DFT results

At the r2SCAN's bands with HSE06's correction to the gap (with spin-orbit coupling) level, I-gold monobromide (temperature: 300, carriers: electrons, doping: 19) shows a calculated band gap with spin-orbit coupling of 2.29 eV. According to r2SCAN+rVV10, ThGeTe (space group I4/mmm) has a density of 8.83 g/cm³, an energy above competing phases of -91 meV/atom, a cohesive energy of 5.46 eV/atom and a states at Fermi level of 0.20 per eV per atom. In experiments on ThGeTe (tetragonal), the density is 8.97 g/cm³ (powder, X-ray density). According to r2SCAN+rVV10, KSnBr3 (space group R-3) has a formation energy of -1.27 eV/atom. At the r2SCAN+rVV10 level, BaAg2Se2 (space group I41/amd, #141) shows a density of 5.89 g/cm³, an energy above competing phases of 60 meV/atom and a cohesive energy of 3.78 eV/atom. According to r2SCAN, Ti4Cu3 (space group P6/mmm, #191) has a formation energy of -0.06 eV/atom. At the r2SCAN level, BaMg2Pb2 (space group P4/nmm, #129) shows a volume of 30.6 Å³/atom. As measured, it has a volume of 30.27 Å³/atom (diffraction). According to HSE06, RbSnVO4 (space group P3) has a calculated band gap of 4.11 eV. At the r2SCAN+rVV10 level, Pb2MoO4F2 (space group Aea2) shows a net magnetic moment of 0.00 μB/atom. According to PBE, IrGaSi (space group F-43m, #216) has a net magnetic moment of 0.00 μB/atom. According to r2SCAN, for the best-conducting or the mean polarisation, Li5Zr2N4 (space group P-3m1) has an energy of the lowest plasmon for the best-conducting or the mean polarisation of 1.47 eV. At the anisotropic Eliashberg theory in r2SCAN level, AuGa2 (space group Fm-3m) shows a superconducting temperature by anisotropic Eliashberg theory in r2SCAN of 1.2 K. In the lab, it shows a superconducting temperature of 1.14 K (fluorite, single crystal, ac susceptibility). According to r2SCAN, LiCuZn2 (space group Pmma, #51) has a net magnetic moment of 0.00 μB/atom. At the r2SCAN level, IrAs (space group Pnma, #62) shows a density of 13.86 g/cm³, an energy above competing phases of 231 meV/atom, a cohesive energy of 5.18 eV/atom and a states at Fermi level of 0.43 per eV per atom. According to r2SCAN+rVV10, cadmium telluromolybdate (space group P-421m, #113) has a formation energy of -1.68 eV/atom. At the HSE06 level, Li2CdSiTe4 (space group P-42m) shows a calculated band gap of 1.28 eV. At the Boltzmann equation in PET-MAD, on a structure that the potential relaxed and DFT didn't level, Li2GeWN4 (space group Pmn21) (temperature: 300) shows a share of the lattice thermal conductivity that is tunnelling between modes at 300 K by the Boltzmann equation in a learned potential of 1 %, a share of the heat-carrying phonons' scattering that is by four-phonon collisions at 300 K by the Boltzmann equation in a learned potential of 3 % and a free path beyond which half of the heat is carried at 300 K by the Boltzmann equation in a learned potential of 95.8 nm. According to r2SCAN, AuReO4 (space group C2/c, #15) has a hole mass in the heaviest direction of 28.47 mₑ, a holes' distance to the next band at their edge of 0.40 eV, an electrons' least distance to the next band, among the states near their edge of 0.47 eV, a holes' least distance to the next band, among the states near their edge of 0.05 eV, a mean mass of the heavier carrier of 2.98 mₑ and a ratio of the heavier carrier's mean mass to the lighter one's of 1.73. According to r2SCAN+rVV10, from the Fermi surface, YZn2 (space group Imma, #74) has a mean plasma frequency of 4.12 eV. At the r2SCAN level, VW (space group P4/nmm, #129) shows a phonon-limited resistivity at 300 K of 9.4 μΩ cm. According to r2SCAN+rVV10, Rb2NaGaSb2 (space group Ibam, #72) has a calculated Kane energy of the transition across the least direct gap of 0.00 eV. At the r2SCAN level, Ga4Al2O9 (space group C2/m, #12) shows a mean electron effective mass of 0.34 m_e. According to r2SCAN+rVV10, YSb2O4I (space group P4/mmm) has a density of 6.36 g/cm³, an energy above competing phases of 19 meV/atom and a cohesive energy of 4.96 eV/atom. According to a model fitted to full electron-phonon transport (PBEsol, on bands fitted to HSE06's), K2MgH4 (space group I4/mmm, #139) (carriers: holes) has a best power factor with holes, as a mean over directions, by a model fitted to full matrix elements of 29 μW/(cm K²). According to r2SCAN+D4, β-digallium triselenide has a density of 5.06 g/cm³ and an energy above competing phases of -25 meV/atom. According to rev-vdW-DF2, TlF-I (space group P4/nmm) has a density of 8.48 g/cm³ and an energy above competing phases of -205 meV/atom. Experiment gives TlF (orthorhombic, Pbcm) a density of 8.36 g/cm³. At the r2SCAN level, double perovskite barium magnesium tungstate shows a volume of 13.3 Å³/atom. Experiment gives it a volume of 13.35 Å³/atom (diffraction). According to r2SCAN, VSbO4 (space group C2/c) has a mean electron effective mass of 1.54 m_e. At the r2SCAN+rVV10 level, gallium orthophosphate (space group I-4, #82) shows a hydrostatic piezoelectric coefficient of 0.0 pC/N, a largest piezoelectric shear coefficient of 22.5 pC/N and a largest coupling of a shear thickness vibration of 9.1 %. According to r2SCAN, hafnium dioxide (space group Pnma, #62) has a density of 10.47 g/cm³, an energy above competing phases of 37 meV/atom and a cohesive energy of 7.78 eV/atom. When HfO2 (phase not stated) is measured, the density is 10.01 g/cm³ and the cohesive energy is 7.815 eV per atom (heats of formation). At the HSE06 level, indium sesquioxide (space group P-3m1, #164) shows a calculated least direct gap of 2.25 eV, a density of 7.44 g/cm³ and an energy above competing phases of 182 meV/atom. As measured, In2O3 (D5_3, Ia-3) has a density of 7.179 g/cm³. As measured, In2O3 (cubic bixbyite, Ia-3) has a band gap of 2.7 eV (single crystal, photoemission). According to r2SCAN+rVV10, LiTlRe2O8 (space group P-3, #147) (remark: without LO-TO splitting) has a highest zone-center phonon frequency of 1011 cm-1. At the r2SCAN level, Tl2Al2Sb2O7 (space group P-3m1, #164) shows an electronic permittivity by r2SCAN of 3.70.